Calculated properties

Compound & Symmetry & Case & Functional & Remark & Volume [Å³ per atom] & lab value \\
\hline
LiVO2 & I41/amd & - & MACE-MPA-0 (machine-learned potential) & - & 9.6 & - \\
O$_{5}$SnW & Pm & at 10 GPa & GGA-PBEsol & - & 12.4 & - \\
Ge$_{4}$Mn$_{6}$Ni & R$\bar{3}$m & - & GGA-PBE & - & 13.5 & - \\
NbO$_{8}$Zr$_{3}$ & Pmm2 & - & SevenNet-0 (machine-learned potential) & - & 11.6 & - \\
Al$_{3}$AsP$_{2}$ & P3m1 & -1.5% uniaxial strain along [0001] & GFN1-xTB (tight binding) & - & 21.3 & - \\
GeO$_{8}$Si$_{2}$Sn & C2 & +1.5% biaxial strain in the (001) plane & r²SCAN & - & 15.5 & - \\
gallium monoselenide & C2/m & - & LDA & doubtful: it relaxed to a cell whose proportions differ from the given one's by over 8% & 23.3 & GaSe (P63/mmc): volume = 24.13 Å³/atom (diffraction) \\
Al$_{2}$BaO$_{6}$Zr & R32 & at 6 GPa & MACE-MPA-0 (machine-learned potential) & - & 10.9 & - \\